First-principles data

1. trigonal CdZn₅Se₆ in P3m1, trigonal: PET-OMAD-S (machine-learned potential) atomic volume 23 A^3/atom
2. GaAs: GFN1-xTB (tight binding) atomic volume 24 A^3/atom; vs lab value: volume 22.59 Å³/atom (diffraction)